First-principles data

With PBE+D3, we obtain for the platinum telluride PtTe in #166 a longitudinal sound velocity of 3.17 km s⁻¹, a S-wave velocity V_S of 1.60 km s⁻¹ and a T_D of 184 K. With optB88-vdW, we obtain for α-trizinc diphosphide in #137 a longitudinal sound velocity of 4.78 km s⁻¹, a S-wave velocity V_S of 2.56 km s⁻¹ and a T_D of 317 K. Experiment gives it a longitudinal speed of sound of 5181 m/s (polycrystal, ultrasonic), a transverse speed of sound of 2501 m/s (polycrystal, ultrasonic) and a Debye temperature of 369 K (tetragonal, 160 K). Calculations on β-brass (CuZn) in Pm-3m with AM05 yield a longitudinal sound velocity of 4.64 km s⁻¹, a S-wave velocity V_S of 2.11 km s⁻¹ and a T_D of 271 K. Experiment gives CuZn (Pm-3m) a Debye temperature of 299 K. Calculations on zinc-blende cadmium monosulfide with r2SCAN+D4 yield a longitudinal sound velocity of 4.21 km s⁻¹, a S-wave velocity V_S of 1.87 km s⁻¹ and a T_D of 211 K. Experiment gives CdS (P63mc) a longitudinal speed of sound of 4.5 km/s (300 K) and a Debye temperature of 219 K. Experiment gives CdS (wurtzite, P63mc) a transverse speed of sound of 1.84 km/s. Calculations on Ti₂AlC MAX phase in #194 with revPBE yield a longitudinal sound velocity of 8.44 km s⁻¹, a S-wave velocity V_S of 5.30 km s⁻¹ and a T_D of 718 K. Experimentally, it has a longitudinal speed of sound of 8.59 km/s (polycrystal, resonant ultrasound spectroscopy), a transverse speed of sound of 5400 m/s (211 MAX phase) and a Debye temperature of 746 K (211 MAX phase, calorimetric). With r²SCAN, we obtain for gallium monoarsenide a longitudinal sound velocity of 5.08 km s⁻¹, a S-wave velocity V_S of 3.01 km s⁻¹ and a T_D of 347 K. As measured, it has a longitudinal speed of sound of 5.15 km/s (acoustic velocity for backward Brillouin scattering), a transverse speed of sound of 3.35 km/s (single crystal, 300 K, piezoelectrically active shear mode) and a Debye temperature of 362 K (273.2 K, calorimetric). With PBE+D3, we obtain for the barium bismuth iron sulfide Ba₂BiFeS₅ in #62 a longitudinal sound velocity of 3.46 km s⁻¹, a S-wave velocity V_S of 1.97 km s⁻¹ and a T_D of 217 K. Calculations on B1 rubidium bromide with r²SCAN yield a longitudinal sound velocity of 2.66 km s⁻¹, a S-wave velocity V_S of 1.46 km s⁻¹ and a T_D of 133 K. Experiment gives RbBr (Fm-3m) a longitudinal speed of sound of 2.59 km/s (at 298 K), a transverse speed of sound of 1.387 km/s (rock salt, single crystal, 295 K, Hill average of single-crystal constants, ultrasonic pulse) and a Debye temperature of 130 K (calorimetric, fit at T near theta/2). With BEEF-vdW, we obtain for hafnium indium carbide MAX phase a longitudinal sound velocity of 4.77 km s⁻¹, a S-wave velocity V_S of 2.89 km s⁻¹ and a T_D of 363 K. As measured, Hf2InC (P63/mmc) has a Debye temperature of 330 K (211 MAX phase, calorimetric). Calculations on dimagnesium plumbide in #225 with rev-vdW-DF2 yield a longitudinal sound velocity of 3.61 km s⁻¹, a S-wave velocity V_S of 2.15 km s⁻¹ and a T_D of 235 K. In experiments on Mg2Pb (Fm-3m), the Debye temperature is 274 K. With GGA-PBE, we obtain for the ytterbium nickel phosphide Yb₂Ni₁₂P₇ in #174 a longitudinal sound velocity of 5.55 km s⁻¹, a S-wave velocity V_S of 2.80 km s⁻¹ and a T_D of 403 K. Calculations on the lanthanum gold germanide LaAu₂Ge₂ in #139 with GGA-PBEsol yield a longitudinal sound velocity of 3.76 km s⁻¹, a S-wave velocity V_S of 1.88 km s⁻¹ and a T_D of 229 K. With BEEF-vdW, we obtain for double perovskite barium nickel tungstate a longitudinal sound velocity of 5.28 km s⁻¹, a S-wave velocity V_S of 2.93 km s⁻¹ and a T_D of 405 K. Calculations on KTaO3 in Pm-3m with rev-vdW-DF2 yield a longitudinal sound velocity of 7.28 km s⁻¹, a S-wave velocity V_S of 4.29 km s⁻¹ and a T_D of 599 K. In experiments on it, the Debye temperature is 311 K (single crystal). With optB86b-vdW, we obtain for hexagonal tantalum diboride a longitudinal sound velocity of 6.83 km s⁻¹, a S-wave velocity V_S of 4.01 km s⁻¹ and a T_D of 629 K. As measured, it has a Debye temperature of 545 K. Calculations on columbium with revTPSS yield a longitudinal sound velocity of 5.10 km s⁻¹, a S-wave velocity V_S of 1.97 km s⁻¹ and a T_D of 251 K. Experimentally, it has a longitudinal speed of sound of 5.033 km/s (bcc, polycrystal, textured, <110> along BD), a transverse speed of sound of 2.11 km/s (ultrasonic) and a Debye temperature of 276 K (bcc). Calculations on β-iron disilicide with OFR2 yield a longitudinal sound velocity of 8.67 km s⁻¹, a S-wave velocity V_S of 5.25 km s⁻¹ and a T_D of 750 K. When it is measured, the Debye temperature is 640 K (β). With revTPSS, we obtain for chalcopyrite ZnGeAs2 in I-42d a longitudinal sound velocity of 4.69 km s⁻¹, a S-wave velocity V_S of 2.71 km s⁻¹ and a T_D of 314 K. Measurements on it find a transverse speed of sound of 2.73 km/s and a Debye temperature of 263 K (from elastic constants). With r2SCAN+D4, we obtain for FeTe₂O₅Br in #14 a longitudinal sound velocity of 3.48 km s⁻¹, a S-wave velocity V_S of 1.89 km s⁻¹ and a T_D of 235 K. With r2SCAN+D4, we obtain for berthierite (FeSb₂S₄) in #62 a longitudinal sound velocity of 3.91 km s⁻¹, a S-wave velocity V_S of 2.29 km s⁻¹ and a T_D of 266 K. As measured, it has a Debye temperature of 247 K (orthorhombic berthierite, ceramic, calorimetric, heat capacity below 6 K). With optB88-vdW, we obtain for the lithium tin arsenide LiSn₂As₂ in #166 a longitudinal sound velocity of 3.32 km s⁻¹, a S-wave velocity V_S of 1.81 km s⁻¹ and a T_D of 201 K. With optB88-vdW, we obtain for titanium carbosilicide MAX phase a longitudinal sound velocity of 9.05 km s⁻¹, a S-wave velocity V_S of 5.54 km s⁻¹ and a T_D of 793 K. In the lab, Ti3SiC2 (P63/mmc) shows a longitudinal speed of sound of 9100 m/s (312 MAX phase), a transverse speed of sound of 5.61 km/s (polycrystal) and a Debye temperature of 620 K (calorimetric, T^3 term of the heat capacity). With BEEF-vdW, we obtain for antifluorite dimagnesium germanide a longitudinal sound velocity of 5.95 km s⁻¹, a S-wave velocity V_S of 3.77 km s⁻¹ and a T_D of 439 K. When it is measured, the Debye temperature is 492 K (from elastic constants measured by sound velocities at 80-300 K). With optB88-vdW, we obtain for CsCl-type TmCd in Pm-3m a longitudinal sound velocity of 3.29 km s⁻¹, a S-wave velocity V_S of 1.72 km s⁻¹ and a T_D of 191 K. Calculations on A15 Cr₃Ir with r2SCAN+rVV10 yield a longitudinal sound velocity of 5.48 km s⁻¹, a S-wave velocity V_S of 3.17 km s⁻¹ and a T_D of 445 K. When Cr3Ir (Pm-3n) is measured, the Debye temperature is 449 K (calorimetric, specific heat). With MS2, we obtain for V in Im-3m a longitudinal sound velocity of 5.79 km s⁻¹, a S-wave velocity V_S of 1.50 km s⁻¹ and a T_D of 165 K. In the lab, V (Im-3m) shows a longitudinal speed of sound of 6000 m/s, or 6 km/s (bcc), a transverse speed of sound of 2.78 km/s (polycrystal, 293 K) and a Debye temperature of 390 K. Calculations on marcasite-type ruthenium diantimonide with r2SCAN+D4 yield a longitudinal sound velocity of 5.28 km s⁻¹, a S-wave velocity V_S of 3.17 km s⁻¹ and a T_D of 373 K. In the lab, RuSb2 (Pnnm) shows a Debye temperature of 359 K (single crystal, calorimetric, specific heat). Calculations on GGG in #230 with r²SCAN yield a longitudinal sound velocity of 6.38 km s⁻¹, a S-wave velocity V_S of 3.49 km s⁻¹ and a T_D of 508 K. Measurements on it find a longitudinal speed of sound of 6.393 km/s (garnet, single crystal, 298 K, Hill average of single-crystal constants, adiabatic, ultrasonic pulse), a transverse speed of sound of 3.528 km/s (garnet, single crystal, 293 K, Hill average of single-crystal constants, adiabatic, ultrasonic pulse) and a Debye temperature of 520 K. Calculations on geversite (platinum diantimonide) with r2SCAN+D4 yield a longitudinal sound velocity of 4.52 km s⁻¹, a S-wave velocity V_S of 2.60 km s⁻¹ and a T_D of 302 K. As measured, it has a Debye temperature of 325 K (single crystal, 300 K, calorimetric, approximate, n-type, n = 2.26e18 cm-3 at 77 K, heat capacity). With optB88-vdW, we obtain for the Ti-Rh compound TiRh₃ in #221 a longitudinal sound velocity of 6.24 km s⁻¹, a S-wave velocity V_S of 3.51 km s⁻¹ and a T_D of 476 K. As measured, it has a Debye temperature of 526 K (calorimetric). With r2SCAN+rVV10, we obtain for the lanthanum palladium arsenide LaPd₂As₂ in #139 a longitudinal sound velocity of 4.51 km s⁻¹, a S-wave velocity V_S of 2.25 km s⁻¹ and a T_D of 278 K. Experimentally, LaPd2As2 (I4/mmm) has a Debye temperature of 261 K (calorimetric, low-temperature specific heat). Calculations on Ir3Ge7-type trimolybdenum heptaantimonide with PBE+D3 yield a longitudinal sound velocity of 4.77 km s⁻¹, a S-wave velocity V_S of 2.58 km s⁻¹ and a T_D of 306 K. Experimentally, Mo3Sb7 (Im-3m) has a Debye temperature of 283 K (polycrystal, calorimetric, relaxation calorimetry).